ZrSnNa2Se3S (Pm); PBEsol; volume per atom: 23.6 Å³/atom
YLaCd (Cmcm); PET-MAD-S 1.6 (machine-learned potential); volume per atom: 30.2 Å³/atom
ordered In0.8Ga0.2Sb (Imm2), +2.4% equibiaxial strain in (001); PBEsol; volume per atom: 34.1 Å³/atom
ordered WS1.25Se0.75 (P3m1); rVV10; volume per atom: 19.6 Å³/atom
AgCuTi (I4mm); PBEsol; volume per atom: 14.7 Å³/atom
NaLi3Te2 (P-4m2); PBEsol; volume per atom: 24.9 Å³/atom
Sc3S2 (R-3m); r2SCAN; volume per atom: 19.6 Å³/atom
Ta3Ru (Cmcm); r²SCAN+rVV10; volume per atom: 16.7 Å³/atom
InBiSb2S6 (Cm), at p = 8 GPa; rVV10; volume per atom: 22.0 Å³/atom
SrPdBi2O6 (R3); r²SCAN+D3(BJ)-ATM; volume per atom: 14.8 Å³/atom
ZnLaCa (I4mm); SevenNet-l3i5 (machine-learned potential); volume per atom: 30.9 Å³/atom
Al3CoPt2 (P4/mmm), under uniaxial strain of -0.75% in the [110] direction; HSE06; volume per atom: 13.2 Å³/atom
rocksalt titanium monocarbide (Fm-3m); HSE06; volume per atom: 10.0 Å³/atom [experiment: volume 10.13 Å³/atom (diffraction)]
GaAg2BS4 (I-4); PET-OMat-S (machine-learned potential); volume per atom: 19.1 Å³/atom
Bi2Mn2Ba (I4/mmm), at p = 2 GPa; BEEF-vdW; volume per atom: 28.7 Å³/atom
h-BN-type magnesia, +0.75% equibiaxial strain in (11-20); HSE06; volume per atom: 11.1 Å³/atom [experiment: unstrained MgO (Fm-3m): volume 9.34 Å³/atom (300 K, diffraction)]
Ca4MgTe2S3 (Imm2); LDA; volume per atom: 24.4 Å³/atom
AuPdTi (I4mm), -1.5% equibiaxial strain in (110); MS0; volume per atom: 15.3 Å³/atom
ordered Hf0.5Zr0.5O2 (Cmmm); r2SCAN; volume per atom: 12.6 Å³/atom
V2LuYO8 (I-4m2); r2SCAN; volume per atom: 13.0 Å³/atom
KBr2 (R-3m); r²SCAN+D3(BJ)-ATM; volume per atom: 43.5 Å³/atom
WVB4 (Immm); r2SCAN; volume per atom: 8.3 Å³/atom
V2CSn (R-3m); SevenNet-0 (machine-learned potential); volume per atom: 13.4 Å³/atom
TlNaO2 (R3m); r2SCAN; volume per atom: 13.8 Å³/atom